Within hybrid DFT (HSE06), the (100) orthorhombic InZnNO surface (#29) (film 8.8 angstroms in thickness) is found to have an ionisation energy of 5.94 eV. A slab cut parallel to the (100) plane of BiMgS2Br (about 13 Å thick, orientation given in the ordered crystal's axes, with indium in place of the outermost bismuth) was studied in DFT (r2SCAN), where its ionisation energy equals 5.54 eV. An atomically thin sheet of monoclinic TiHf2S5Se (#8) (2-layer slab) was studied in rVV10, where its ionisation energy equals 6.11 eV. Within hybrid DFT (HSE06), a (010) film of NaGaO2 (about 7 Å thick, with Cu for the outermost Na) is found to have an ionisation energy of 6.79 eV. Within SG4, the (110) tetragonal Zn2OSe surface (#122) (film 3.6 angstroms in thickness) is found to have an ionisation energy of 5.99 eV. the (001) triclinic VZnO3 surface (#2) (film 10.0 angstroms in thickness) was studied in r2SCAN+rVV10, where its ionisation energy equals 5.30 eV. Within DFT (r2SCAN), an atomically thin sheet of thorium nitride iodide is found to have an ionisation energy of 6.21 eV. Within hybrid DFT (HSE06), the (010) surface of Sr2Cu2HfSe5 (C2/m) (4.0 Å film) is found to have an ionisation energy of 5.76 eV. the (001) orthorhombic GaHg2CsSe4 surface (#23) (film 13.7 angstroms in thickness) was studied in SG4, where its ionisation energy equals 5.42 eV. Within MS1, an atomically thin sheet of trigonal Y2CI2 (#164) (3-layer slab) is found to have an ionisation energy of 5.22 eV. Within hybrid DFT (HSE06), the (001) monoclinic AgBS2 surface (#15) (film 9.2 angstroms in thickness) is found to have an ionisation energy of 6.81 eV. The (001) surface of BaAg2GeS4 (I222) (11.9 Å film) was studied in PBEsol+D3(BJ), where its ionisation energy equals 5.13 eV. the (100) monoclinic HgCd4O5 surface (#12) (film 4.8 angstroms in thickness) was studied in DFT (LDA), where its ionisation energy equals 5.04 eV. the (11-20) rhombohedral Mg2STe surface (#160) (film 12.8 angstroms in thickness) was studied in PBEsol+SOC, where its ionisation energy equals 5.40 eV. The (11-20) surface of MgZn3Se3Te (R3m) (4.1 Å film) was studied in DFT (PBEsol), where its ionisation energy equals 5.78 eV. Within EV93, the (11-20) rhombohedral Hg2Cd3STe4 surface (#160) (film 6.8 angstroms in thickness) is found to have an ionisation energy of 4.90 eV. An atomically thin sheet of orthorhombic BaSeS (#63) (3-layer slab) was studied in optB86b-vdW, where its ionisation energy equals 4.68 eV. When GeSe (orthorhombic (GeS-type, Pnma)) is measured, the ionisation energy is 5.47 eV (photoemission). An atomically thin sheet of rhombohedral germanium selenide (#166) (3-layer slab) was studied in r2SCAN+rVV10 (remark: doubtful), where its ionisation energy equals 4.06 eV. the (100) tetragonal AgLuTe2 surface (#113) (film 10.3 angstroms in thickness) was studied in HISS, where its ionisation energy equals 6.07 eV. Within hybrid DFT (HSE06), the (001) orthorhombic InBiS3 surface (#62) (film 13.0 angstroms in thickness) is found to have an ionisation energy of 6.49 eV. Within DFT (LDA), an atomically thin sheet of orthorhombic Sn5Mg3O8 (#35) (2-layer slab) (remark: doubtful) is found to have an ionisation energy of 4.68 eV. the (11-20) rhombohedral CaSrNF surface (#160) (film 9.0 angstroms in thickness) was studied in r2SCAN+SOC, where its ionisation energy equals 2.61 eV. Within HISS, the (110) monoclinic Ag3BaSb2 surface (#12) (film 4.4 angstroms in thickness) is found to have an ionisation energy of 3.47 eV. Within DFT (PBEsol), the (100) rhombohedral GaNiO3 surface (#148) (film 8.2 angstroms in thickness) is found to have an ionisation energy of 6.83 eV.